{"formula": "Al7P2As2Sb3", "sg": "R3m", "xc": "PET-OMat-S (machine-learned potential)", "atomic volume [Å³/atom]": 25}
{"formula": "BaCdBiF", "sg": "P4/nmm", "xc": "PBEsol", "remark": "without LO-TO splitting", "highest phonon wavenumber at q = 0 (without LO–TO splitting) [cm^-1]": 208}
{"formula": "FrNa2AsS4", "sg": "I-42m", "case": "+1.5% biaxial strain in the (100) plane", "xc": "r2SCAN", "c-axis length [Å]": 9.048, "mass density [g/cm³]": 3.295, "average nearest-neighbour interatomic distance [Å]": 2.517, "shortest Na nearest-neighbour distance [Å]": 2.838, "maximum first-shell bond length around sodium [Å]": 2.894, "lattice strain perpendicular to the (100) planes [%]": -1.126}
{"formula": "MoSi2-type Ti2Pd", "sg": "I4/mmm", "case": "under uniaxial strain of -2.25% in the [100] direction, other dimensions fixed", "xc": "PET-OMAD-S (machine-learned potential)", "lowest optical-branch frequency at the BZ center (negative for an imaginary mode) [cm^-1]": 165.2}
{"formula": "In2AlGaSe4", "sg": "P1", "case": "+1.6% equibiaxial strain in (001), other strain components zero", "xc": "PBEsol", "energy relative to the unstrained structure [meV per atom]": 2.975, "average in-plane stress (tensile positive) [GPa]": 1.093}
{"formula": "Au2ZnSiTe4", "sg": "I-42m", "xc": "HSE06", "atomic volume [Å³/atom]": 29}
{"formula": "NiCuSb2", "sg": "P-3m1", "xc": "PET-OMat-S (machine-learned potential)", "atomic volume [Å³/atom]": 19, "lab value": "volume = 18.26 Å³/atom (diffraction)"}
{"formula": "NbMoAs2", "sg": "Imm2", "xc": "HSE06", "formation energy [eV atom⁻¹]": -0.6}
{"formula": "Ba2ZrPbO6", "sg": "I4/m", "xc": "LDA", "remark": "doubtful: it includes the strain energy of another functional's geometry", "formation energy [eV atom⁻¹]": -2.9}
{"formula": "1T-MnSe2", "sg": "P-3m1", "case": "+2.25% biaxial strain in the (0001) plane, other dimensions held", "xc": "rVV10", "net magnetic moment μ [μ_B/atom]": 1.0, "lab value": "MnSe2 (P-3m1): saturation moment per atom = 1.3 μB (monolayer, film, approximate, MBE-grown on GaSe-seeded GaAs)"}
{"formula": "Ca2GeTe2F2", "sg": "P-4m2", "xc": "HSE06", "lowest optical-branch frequency at the BZ center (negative for an imaginary mode) [cm^-1]": 27.17}
{"formula": "Pb2SnS3", "sg": "Immm", "xc": "r2SCAN", "atomic volume [Å³/atom]": 26}
{"formula": "1T-tantalum disulfide", "sg": "P-3m1", "case": "+2.4% equibiaxial strain in (0001), other strain components zero", "xc": "rVV10", "average DOS within approximately ±0.2 eV of the Fermi level [states/eV per atom]": 0.633, "average Fermi velocity [10⁵ m/s]": 4.456, "energy relative to the unstrained structure [meV per atom]": 13.21, "average in-plane stress (tensile positive) [GPa]": 4.095}
{"formula": "CsRbK2Au2Sb2", "sg": "Pm", "xc": "PET-MAD-S 1.6 (machine-learned potential)", "atomic volume [Å³/atom]": 37}
{"formula": "LaPdZnGa2", "sg": "I-4m2", "xc": "HSE12+SOC", "atomic volume [Å³/atom]": 20}
{"formula": "BaAuNiAs2", "sg": "I-4m2", "xc": "SevenNet-0 (machine-learned potential)", "remark": "doubtful: it relaxed to a cell whose proportions differ from the given one's by over 8%", "formation energy [eV atom⁻¹]": -0.6}
{"formula": "YTiP2", "sg": "R-3m", "xc": "PBEsol", "average DOS within approximately ±0.2 eV of the Fermi level [states/eV per atom]": 0.524, "average Fermi velocity [10⁵ m/s]": 4.297, "Voigt–Reuss–Hill shear modulus [GPa]": 71.68, "modulus of elasticity (Hill average) [GPa]": 178.5, "C11 [GPa]": 206.0, "C12 [GPa]": 57.99}
{"formula": "AlRuGa", "sg": "Cmcm", "case": "keeping the MgRuGa lattice", "xc": "optB88-vdW", "calculated band gap [eV]": 0.0}
{"formula": "CdVO3", "sg": "Cmcm", "xc": "GW (G₀W₀@r²SCAN)", "calculated band gap [eV]": 1.8}
{"formula": "Al3N2As", "sg": "I-4m2", "xc": "PBEsol", "lowest optical-branch frequency at the BZ center (negative for an imaginary mode) [cm^-1]": 130.8}
{"formula": "HfV2S2Se4", "sg": "P3m1", "xc": "rVV10", "bulk modulus B [GPa]": 40}
{"formula": "Zr8Pd", "sg": "I4/mmm", "xc": "PBEsol", "average DOS within approximately ±0.2 eV of the Fermi level [states/eV per atom]": 1.392, "Voigt–Reuss–Hill shear modulus [GPa]": 24.31, "modulus of elasticity (Hill average) [GPa]": 67.72, "C11 [GPa]": 125.5, "C12 [GPa]": 88.78, "C13 [GPa]": 99.15}
{"formula": "CsYHgBr6", "sg": "P312", "xc": "PET-OMAD-S+D3(BJ) (machine-learned potential)", "remark": "doubtful: it relaxed to a cell whose proportions differ from the given one's by over 8%", "C44 [GPa]": 3.95, "Hill-averaged Poisson ratio": 0.394, "longitudinal sound speed in the polycrystalline material [km/s]": 2.050, "speed of sound (shear waves, polycrystal) [km/s]": 0.857, "Debye temperature from elastic constants [K]": 87.33}
{"formula": "PdAlTe4", "sg": "C2/m", "xc": "OFR2", "calculated band gap [eV]": 0.0}
{"formula": "Hf3SiO8", "sg": "P-43m", "xc": "r²SCAN+SOC", "calculated direct band gap [eV]": 4.837}
{"formula": "K3Sc3Te5Se", "sg": "Cm", "xc": "TM", "hole effective mass (harmonic mean over directions) [mₑ]": 0.319, "ΔE_mix vs. R-3m KScSe2 and R-3m KScTe2 [meV per atom]": 8.266}
{"formula": "ZnNi2Ga", "sg": "P4/mmm", "xc": "LDA", "calculated band gap [eV]": 0.0}
{"formula": "ZrFe4Au", "sg": "F-43m", "xc": "r2SCAN", "a-axis lattice constant [Å]": 6.975, "mass density [g/cm³]": 10.01, "average nearest-neighbour interatomic distance [Å]": 2.596, "shortest Au nearest-neighbour distance [Å]": 2.894, "maximum first-shell bond length around gold [Å]": 3.020}
{"formula": "AcZn2PN4", "sg": "I-42m", "xc": "PBEsol", "lowest optical-branch frequency at the BZ center (negative for an imaginary mode) [cm^-1]": 145.6, "average electronic part of the relative permittivity": 6.773, "polarization-averaged long-wavelength refractive index": 2.603, "linear birefringence (e-ray index minus o-ray index)": -0.114}
{"formula": "Ru2Si", "sg": "Fm-3m", "xc": "HSEsol", "average DOS within approximately ±0.2 eV of the Fermi level [states/eV per atom]": 0.806, "average Fermi velocity [10⁵ m/s]": 6.534}
{"formula": "Mg3ZnZr4Bi4", "sg": "I4mm", "xc": "r2SCAN", "formation energy [eV atom⁻¹]": -0.4}
{"formula": "Y2CuZnP2O2", "sg": "P-4m2", "xc": "MACE-MPA-0 (machine-learned potential)", "Voigt–Reuss–Hill shear modulus [GPa]": 43.18, "modulus of elasticity (Hill average) [GPa]": 114.0, "C11 [GPa]": 205.2, "C12 [GPa]": 59.11, "C13 [GPa]": 68.22, "C33 [GPa]": 155.6}